Formula; Space group; Functional; Volume [A^3/atom]; expt.
GeTa2O6; C2/c; r²SCAN; 12.6; -
Mn₂Co₅Sn; #65; r²SCAN; 12.5; -
V3Si; Fm-3m; r²SCAN; 13.0; V3Si (Pm-3n): volume = 13.03 Å³/atom (diffraction)
Ag₂Cu₃O₆; #2; r²SCAN; 12.4; -
BiCuInSe₄; #119; r²SCAN+rVV10; 24.3; -
Fe₂Re₄O₁₆(O₂)·12H₂O; #2; r²SCAN+rVV10; 10.9; -
CrMn₃Al₂B₄; #25; r²SCAN; 9.5; -
SrVO₃F; #62; r²SCAN+rVV10; 13.2; -